compound	space group	method	volume [Å³/atom]	experimental value
orthorhombic BaLaPdAu	Pmmn, no. 59	r2SCAN+rVV10	28.8	-
AlCr4Te4	I4/m	r²SCAN	22.8	-
rhombohedral PdZr₈As₄Te₈	R3̄m, no. 166	r²SCAN	25.3	-
cubic NbOsSb	F4̄3m, no. 216	r²SCAN	19.9	-
orthorhombic Er₂RhSi₂B	Fddd, no. 70	r2SCAN+rVV10	16.9	-
zinc-blende aluminum nitride	-	r²SCAN	10.4	AlN (P63mc): volume 10.43 Å³/atom (diffraction)
tetragonal CaCo₂Si₂	I4/mmm, no. 139	r²SCAN	14.8	-
tetragonal Li₂BaO₂	P4/mbm, no. 127	HSE	14.1	-